DFT results

revTPSS run on B-niobium pentoxide, V_{Nb}^{×} defect, simulation box of 28 atoms finished: M_tot per cell = 5 μ_B, largest on-site spin moment = 1.243 μ_B
DFT-PBEsol run on (100) InAl2P3 surface in I-4m2, #119, 7.9 Å thin film finished: electron affinity = 4.3 eV
DFT-r2SCAN run on (100) beta-gallium oxide surface, 11.9 Å thin film finished: IP = 7.3 eV
PET-OMat-S (machine-learned potential) run on Ni6CuIn3Au2 in Pmm2 finished: elastic-constant Debye temperature TD = 266.4 K
DFT-PBEsol run on rock-salt cesium hydride finished: mean electronic dielectric constant ε∞ = 3.295, long-wavelength refractive index n∞ averaged over polarisation directions = 1.815, optical anisotropy Δn (ne − no) = 0.000 [experiment: refractive index = 1.28 (at 589 nm)]
WC run on HfSiC2 in R3m, #160, B_{Si} defect, substitution level 1/7 (remark: doubtful: it includes the strain energy of another functional's geometry) finished: ΔE_sub = 3.4 eV
DFT-PBEsol run on (100) tetragonal zirconium trialuminide surface, 8.0 Å thin film finished: surface energy per unit area = 1.9 J m-2
DFT-PBEsol run on HfSiO4 (hafnium silicate) in Cmmm, #65, (010) facet, 13.1 Å thin film finished: IP = 7.2 eV
DFT-PBE run on Ti2PdZn in P4mm, In substituting for Zn, 1 in 8 finished: electronic density of states near the Fermi level (within about 0.4 eV) = 0.691 states/eV per atom
PET-OMat-S (machine-learned potential) run on (11-20) CoAuSi4 surface in R-3m, #166, 5.9 Å thin film finished: surface energy per unit area = 1.0 J m-2
PBEsol+D3(BJ) run on Bi2Sb4Se6Te3 in C2/m, sheet, 2 layers finished: electron affinity = 4.6 eV
DFT-PBEsol run on Pb5S4Se in R-3m, #166 finished: ΔHf = -0.5 eV atom⁻¹
DFT-PBE run on Hf4C3N in R-3m, (11-20) surface, 6.6 Å film finished: electronic density of states near the Fermi level (within about 0.2 eV) = 0.328 states/eV per atom
PBE+rVV10L run on WSSe in R3m, #160, ultrathin sheet, 3-layer finished: direction-averaged hole mass mh (harmonic mean) = 0.900 mₑ
DFT-PBEsol run on TiPdGe in P-62m, (10-10) surface, 18.9 Å film finished: avg. NN distance rNN = 2.536 Å, film thickness (nucleus to nucleus) = 17.48 Å, shortest interatomic distance = 2.430 Å
DFT-PBE run on InSb (indium antimonide) (remark: doubtful) finished: polycrystalline P-wave velocity = 3.253 km s⁻¹, polycrystalline transverse sound velocity = 1.662 km s⁻¹, elastic-constant Debye temperature TD = 166.4 K [experiment: longitudinal speed of sound = 3.59 km/s (293 K), transverse speed of sound = 1.91 km/s (293 K), Debye temperature = 200 K (zincblende, from elastic constants)]
GFN1-xTB (tight binding) run on Al5In2GaAs8 in I-4m2 finished: cell volume per atom = 23 Å³/atom
MACE-MPA-0 (machine-learned potential) run on rock-salt CdS in Fm-3m finished: Hill shear modulus = 30.65 GPa, isotropic Young's modulus in the Voigt–Reuss–Hill (VRH) scheme = 80.40 GPa, C11 = 113.3 GPa, C12 = 50.06 GPa, C44 = 30.01 GPa, Poisson's ratio (Voigt–Reuss–Hill average) = 0.312 [experiment: CdS (P63mc): Poisson's ratio = 0.364 (isotropic average of measured elastic constants); CdS (hexagonal, P63mc): shear modulus = 15 GPa (polycrystal, 293 K), Young's modulus = 42 GPa (polycrystal, 293 K)]
DFT-PBE run on ZrTiO4 (zirconium titanate) in C2/m, #12, (100) facet, 15.4 Å thin film finished: electron affinity = 4.1 eV
PBE0@PBE run on (001) monoclinic indium niobate surface, 7.8 Å thin film finished: computed bandgap energy = 5.0 eV
DFT-PBEsol run on GeSi3O8 in Cmmm, #65, Sb_{Si} defect (site 1 of 2), substitution level 1/6 (remark: doubtful) finished: ΔE_sub = 7.1 eV
PBE+D3 run on MgZnO2 in R-3m, (10-10) surface, 5.3 Å film (remark: doubtful: it includes the strain energy of another functional's geometry) finished: surface energy per unit area = 1.9 J m-2
DFT-r2SCAN run on KCNS in Pbcm finished: cell length a = 6.693 Å, b = 6.657 Å, cell length c = 7.500 Å [experiment: a = 6.66, b = 6.635, c = 7.58 Å (diffraction, on the paper's own axes)]
DFT-PBEsol run on (110) rock-salt cesium fluoride surface, 17.1 Å thin film finished: avg. NN distance rNN = 2.884 Å, film thickness (nucleus to nucleus) = 14.70 Å, shortest interatomic distance = 2.823 Å